Calculated properties

A (0001) slab of Hf12Pb5B6Bi4 (P-62m, #189) was studied in r²SCAN (remark: on (0001), next to Bi and Pb), where its barrier to splitting gaseous H2 in r2SCAN equals 1.74 eV, its transition-state energy for splitting H2 in r2SCAN equals 1.74 eV and its energy of H2's fragments side by side in r2SCAN equals 1.46 eV. Within r²SCAN, a (010) slab of PdBeCl6 (P1, #1) is found to have a surface energy of 0.05 J/m². A (10-1) slab of Al2Os3Ru3MgSi7 (P-1, #2) was studied in r2SCAN+rVV10 (remark: about 0.7 eV more on a face of like energy), where its semilocal electron affinity equals 3.16 eV and its semilocal ionisation energy equals 3.58 eV. Within HSE06 with spin-orbit coupling, Bi4GeTe7 (P-3m1, #164) is found to have a narrowing of HSE06's band gap by spin-orbit coupling of 0.95 eV. Within r2SCANh, AlBi3O6 (Cmc21, #36) is found to have a net magnetic moment of 0.00 μB per atom. SnMgK2O4 (I-4, #82) was studied in HSE, where its net magnetic moment equals 0.00 μB per atom. Within r²SCAN, X2-Y2SiO5 (C2/c) is found to have a bulk modulus of 98 GPa. As measured, Y2SiO5 (C2/c) has a bulk modulus of 108 GPa (polycrystal, impulse excitation). Cu2KSiSe4 (I-42m, #121) was studied in r2SCAN+rVV10, where its density equals 4.72 g/cm³, its energy above competing phases equals 75 meV/atom, its cohesive energy equals 3.65 eV/atom and its states at Fermi level equals 0.48 per eV per atom.